WO3 in Pm-3m, +2.4% biaxial strain in the (111) plane by HSE06 -> cell volume per atom 13.8 Å^3/atom; vs experimental value: unstrained WO3 (P21/c): volume 13.22 Å³/atom (diffraction)
Sc2HfAu in P4/mmm by LDA -> cell volume per atom 19.6 Å^3/atom
ordered Sn0.4Ge0.6S0.2Se0.8 in R3m by vdW-DF2 (remark: doubtful: it relaxed to a cell whose proportions differ from the given one's by over 8%) -> cell volume per atom 29.3 Å^3/atom
Li2ZnGeTe4 in I-42m by PBEsol -> cell volume per atom 28.7 Å^3/atom
ordered Hg0.75Zn0.25S0.5Te0.5 in Pmm2 by PET-OMat-S+D3(BJ) (machine-learned potential) -> cell volume per atom 28.5 Å^3/atom
CaPtSi3 in I4mm by optB86b-vdW -> cell volume per atom 17.7 Å^3/atom
BaIn2H2 in P-3m1 by PBEsol+D3(BJ) -> cell volume per atom 19.0 Å^3/atom
Hf3TiIn in Imm2 by r2SCAN -> cell volume per atom 21.1 Å^3/atom
MoSi2-type Au2Al, under biaxial strain of +1% in the (001) plane by MACE-MPA-0 (machine-learned potential) -> cell volume per atom 17.0 Å^3/atom
Ru2GeO in R3m by r²SCAN-L -> cell volume per atom 13.4 Å^3/atom
Be2Zn3Se4Te in Imm2 by r2SCAN -> cell volume per atom 21.6 Å^3/atom
LaAuGe in P-6m2 by r2SCAN -> cell volume per atom 24.1 Å^3/atom; vs experimental value: LaAuGe (P63mc): volume 23.45 Å³/atom (diffraction)
Pb2MgSnTe4 in R3m by r2SCAN -> cell volume per atom 32.2 Å^3/atom
Ag2O in Fm-3m by MACE-MPA-0 (machine-learned potential) -> cell volume per atom 15.9 Å^3/atom; vs experimental value: Ag2O (Pn-3m): volume 17.98 Å³/atom (diffraction)
ordered Al0.5Ga1.5Te3 in P1 by B3LYP -> cell volume per atom 35.0 Å^3/atom
SrTiPt in P4/nmm by MS0 -> cell volume per atom 25.0 Å^3/atom
NaBaAgGeSe4 in I-4 by r²SCAN+rVV10 -> cell volume per atom 27.2 Å^3/atom
Na2PdH6 in Fm-3m, uniaxial [001] strain of +1% by PET-MAD-S 1.6 (machine-learned potential) -> cell volume per atom 10.8 Å^3/atom
COS in R3m by MACE-MPA-0+D3(BJ) (machine-learned potential) -> cell volume per atom 23.2 Å^3/atom
Sr2InO3Cl in P4/nmm by r2SCAN -> cell volume per atom 17.4 Å^3/atom
ZrIn2Ga in I4/mmm by HSE06 -> cell volume per atom 20.6 Å^3/atom
t-ZrO2 by PBEsol -> cell volume per atom 11.1 Å^3/atom; vs experimental value: volume 11.16 Å³/atom (diffraction)
Ca3Ag2Si in P4/mmm by rMS-RPBEl -> cell volume per atom 25.4 Å^3/atom
CoNiB2 in Amm2 by r2SCAN -> cell volume per atom 7.8 Å^3/atom